* ordered Cd₀.₂Zn₀.₈S (R3m): Stillinger-Weber (force field) volume 20.7 Å^3/atom
* BeHg2Se2Te (Imm2): PET-OMat-S (machine-learned potential) volume 27.5 Å^3/atom
* TiRhGe (P63/mmc): PBEsol+SOC volume 14.4 Å^3/atom
* Te (P3121), +1% uniaxial strain along [0001]: PBEsol+D3 (remark: doubtful: it relaxed to a cell whose proportions differ from the given one's by over 8%) volume 31.0 Å^3/atom; vs observed: unstrained Te (P3121): volume = 33.94 Å³/atom (diffraction)
* TiW₂C₂ (Immm): r2SCAN volume 11.7 Å^3/atom
* ordered CdSn₀.₅Ge₀.₅As₂ (I4̄2m): PBEsol volume 26.5 Å^3/atom
* ZrTi₂Se₆ (R3̄): optB88-vdW volume 23.8 Å^3/atom
* MoSnO2 (C2/m): rVV10 volume 15.1 Å^3/atom
* Nb₁₀SnPb (C2/m), uniaxially strained by -2.25% along [100]: HSE06 volume 18.4 Å^3/atom
* WGeSi (I4mm): MACE-MPA-0 (machine-learned potential) volume 14.4 Å^3/atom
* MnGa (P2₁3): HSEsol volume 15.6 Å^3/atom
* ordered TaSi₁.₅Ge₀.₅C₂ (I4̄m2): r2SCAN volume 13.6 Å^3/atom
* ZnAg (P3̄m1): PBEsol volume 15.4 Å^3/atom; vs observed: ZnAg (Pm-3m): volume = 15.72 Å³/atom (diffraction)
* zinc-blende GaSb (F-43m): r²SCAN+rVV10 volume 28.4 Å^3/atom
* ZrTi₂C (Cmmm): OFR2 volume 15.7 Å^3/atom
* Cu₂ZnSiSSe₃ (Cm), biaxially strained by -0.8% in the (001) plane: PBEsol volume 19.8 Å^3/atom
* Mo₂C (P3̄1m): r2SCAN volume 12.4 Å^3/atom
* TaPt2 (I4/mmm): r²SCAN-L volume 16.4 Å^3/atom; vs observed: TaPt2 (Cmcm): volume = 15.90 Å³/atom (diffraction)
* CaLaRu₂Sn₂ (P4mm), biaxially strained by +1.5% in the (001) plane: r²SCAN+SOC volume 25.0 Å^3/atom
* Ta₂Nb₂W₄B₃C (Cm): PBEsol volume 13.4 Å^3/atom
* NiAs-type MgTe (P6₃/mmc), biaxially strained by +1.5% in the (0001) plane: AM05 volume 26.5 Å^3/atom; vs observed: unstrained MgTe (P63mc): volume = 32.42 Å³/atom (diffraction)
* Mg₄O₃S (I4̄2m), at 12 GPa: vdW-DF-cx volume 11.9 Å^3/atom
* Pd₂Si (P4/nmm): MS1 volume 14.4 Å^3/atom; vs observed: Pd2Si (P-62m): volume = 13.94 Å³/atom (diffraction)
* La₆Al₃Zn₂Cd (Cmmm): r²SCAN+D4+SOC volume 27.5 Å^3/atom
* Sb4S5Te (C2/m): PET-OMAD-S (machine-learned potential) volume 33.0 Å^3/atom
* TiCu5Sb (P4/mmm): LDA volume 14.3 Å^3/atom
* ordered Ba₀.₅Sr₀.₅Au₂AgZn₂ (C2/m), at 1.5 GPa: PBEsol volume 20.3 Å^3/atom
* Pb4GeS3Se2 (I4mm): vdW-DF3-opt1 volume 26.0 Å^3/atom
* V₂MoRh (Fm3̄m): r²SCAN+SOC volume 13.8 Å^3/atom
* ordered Cs₂MgSn₀.₅Si₀.₅ (Amm2): LDA volume 41.1 Å^3/atom
* ordered Si₀.₅Ge₀.₅ (P4₃22), uniaxially strained by -1.2% along [001]: Tersoff (force field) volume 21.2 Å^3/atom
* Zr₂PdZn (P4/mmm): rev-vdW-DF2 volume 18.4 Å^3/atom